Calculated properties

With r2SCAN, we obtain for orthorhombic BaTiO3 (ε_biax = -2.4% in the (100) plane) a V/N of 12.7 A^3/atom. In the lab, unstrained BaTiO3 (Amm2) shows a volume of 12.87 Å³/atom (diffraction).

With GFN1-xTB (tight binding), we obtain for BAs (P63/mmc) (under biaxial strain of +3% in the (0001) plane, other dimensions fixed) a lowest ω_opt(Γ) (< 0 if imaginary) of -164.4 cm⁻¹.

Calculations on Ta2O5 (Cmmm) (ε_biax = +1% in the (100) plane) with r2SCAN (remark: doubtful) yield an electron effective mass m* of 0.44 m_0.

With PBEsol, we obtain for RhNi2Cu (Cmmm) a theoretical band gap E_g of 0.00 eV.